First-principles data

## CsLaAu4O8 (I-4)
SCAN results
conduction-band effective mass: 1.47 mₑ

## kieserite-type H2CoSeO5
PBE results
remark: doubtful
conduction-band effective mass: 3.20 mₑ

## monoclinic HfSnP$_2$I$_2$ (Pm)
optB88-vdW results
electronic density of states near the Fermi level (within about 0.2 eV): 0.367 states/eV per atom

## orthorhombic ordered W$_{0.5}$Mo$_{0.5}$N (Pmm2), +1.5% uniaxial strain along [100]
r2SCAN results
distance from W to its farthest first-shell neighbor: 2.199 Å
average Poisson strain: -0.357 %

## cubic HfSi$_5$N$_8$ (F$\bar{4}$3m)
PET-OMAD-S (machine-learned potential) results
frequency of the lowest Γ-point optical mode (negative values denote imaginary frequencies): 189.1 cm-1

## monoclinic Pd$_3$HgCd$_3$Sn (Pm)
SevenNet-l3i5 (machine-learned potential) results
formation energy: -0.27 eV/atom

## orthorhombic KGe$_3$P$_3$ (Pmc2$_1$), +2.4% biaxial strain in the (001) plane
PET-MAD-S 1.6+D3(BJ) (machine-learned potential) results
strain energy: 6.414 meV atom⁻¹
avg. in-plane stress (+ = tension): 1.637 GPa

## tetragonal Ti$_2$RuAl$_3$ (I$\bar{4}$m2), -1.2% biaxial strain in the (001) plane
PBE results
electronic density of states near the Fermi level (within about 0.4 eV): 0.536 states/eV per atom
strain energy: 2.542 meV atom⁻¹
avg. in-plane stress (+ = tension): -2.217 GPa

## rhombohedral PbFe$_2$TiO$_6$ (R3), -0.5% biaxial strain in the (0001) plane
PBEsol results
total magnetic moment per atom: 0.00 μB/atom

## orthorhombic AgAu$_2$ (Cmcm), on the lattice of PdAu2
PBE results
electronic density of states near the Fermi level (within about 0.2 eV): 0.287 states/eV per atom

## 1T-PdSe$_2$ (P$\bar{3}$m1)
LDA results
remark: doubtful
⟨v$_F$⟩: 5.542 10⁵ m/s

## Hf2GeSiO8 (I-4m2)
PET-OMat-S (machine-learned potential) results
bulk modulus K: 209 GPa

## tetragonal NaAuRe$_2$O$_8$ (I$\bar{4}$), at 6 GPa
r2SCAN results
atomic volume: 12.5 Å^3/atom

## rhombohedral LaAgSeTe (R3m), at 1 GPa
HSE06@PBE results
remark: doubtful: the cells may differ in a second way, such as a distortion that only some of them made, so their differences needn't come from the stated change
calculated electronic band gap: 1.71 eV

## trigonal GaBSb$_2$ (P3m1)
PBEsol results
formation energy: 0.31 eV/atom

## rhombohedral AuSbS$_2$ (R$\bar{3}$m)
PET-OMat-S (machine-learned potential) results
frequency of the lowest Γ-point optical mode (negative values denote imaginary frequencies): 54.77 cm-1

## trigonal GeSSe (P3m1)
PBE+D3(BJ) results
electronic density of states near the Fermi level (within about 0.2 eV): 0.209 states/eV per atom
Voigt–Reuss–Hill shear modulus: 20.33 GPa
E$_{Hill}$: 51.91 GPa
elastic constant C$_{11}$: 120.5 GPa
elastic constant C$_{12}$: 54.28 GPa
elastic constant C$_{13}$: 13.23 GPa

## L21 Rh$_2$CuSn
LDA results
electronic density of states near the Fermi level (within about 0.2 eV): 0.370 states/eV per atom
⟨v$_F$⟩: 5.400 10⁵ m/s

## In3GaSb4 (P-43m)
PBEsol results
formation energy: -0.09 eV/atom

## 8H-SiC, +3% biaxial strain in the (0001) plane, other dimensions held
HSE06@PBE results
calculated minimum vertical band gap: 3.859 eV
experiment: unstrained SiC (3C, F-43m): smallest direct gap 5.8 eV (X5v-X1c critical point transition, assigned with band calculation, reflectivity)

## CuRh2O4 (Fd-3m), +1% biaxial strain in the (001) plane
MACE-MPA-0 (machine-learned potential) results
strain energy: 0.575 meV atom⁻¹
avg. in-plane stress (+ = tension): 0.828 GPa

## monoclinic YScTa$_2$O$_8$ (C2)
r2SCAN results
hole effective mass (harmonic mean over directions): 2.069 mₑ

## rock-salt CsCl (Fm$\bar{3}$m)
PBEsol results
atomic volume: 41.1 Å^3/atom
experiment: volume 43.24 Å³/atom (diffraction)

## monoclinic Li$_2$Au$_3$Cl$_6$ (C2/m)
optB88-vdW results
atomic volume: 22.1 Å^3/atom